First-principles data

Ti2GaN in R3m, #160; MS-B86bl; V/N 13 Å³/atom
HfZrSe2Te2 in P-6m2, #187; optB88-vdW; V/N 28 Å³/atom
CaYPd6Au4 in Immm, #71; MACE-MPA-0 (machine-learned potential); enthalpy of formation -0.5 eV/atom
Ca3Sb2S4Te2 in R-3m, #166, under biaxial strain of -1.5% in the (0001) plane; HSE06+D3(BJ) (remark: without LO-TO splitting); maximum zone-center phonon frequency (no LO-TO splitting) 342 cm⁻¹
K2GaYO4 in P2/m, #10; r²SCAN; electron effective mass m* 0.35 m0
Cs2RuBr2Cl4 in I4/mmm; LDA; total magnetic moment per atom 0.2 μ_B/atom
L12 Pt3In in Pm-3m; PET-OMAD-S (machine-learned potential); V/N 16 Å³/atom; vs experimental value: volume = 15.86 Å³/atom (diffraction)
PtRhB2 in I-4m2, #119; OFR2; V/N 13 Å³/atom
TaMo5 in P2/m, #10, -2% axial strain in the [100] direction; GGA-PBEsol (remark: doubtful: it relaxed to a cell whose proportions differ from the given one's by over 8%; without LO-TO splitting); maximum zone-center phonon frequency (no LO-TO splitting) 272 cm⁻¹
TlSbF6 in C2/m; GGA-PBEsol (remark: doubtful); lowest Γ-point phonon frequency excluding acoustic modes (imaginary reported as negative) 23.42 cm⁻¹
NiTa in P4/nmm, #129; GGA-PBEsol (remark: without LO-TO splitting); maximum zone-center phonon frequency (no LO-TO splitting) 226 cm⁻¹
C49 titanium disilicide in Cmcm, #63; rMS-RPBEl; theoretical band gap E_g 0.0 eV; vs experimental value: band gap = 0 eV (C49, metallic, no gap)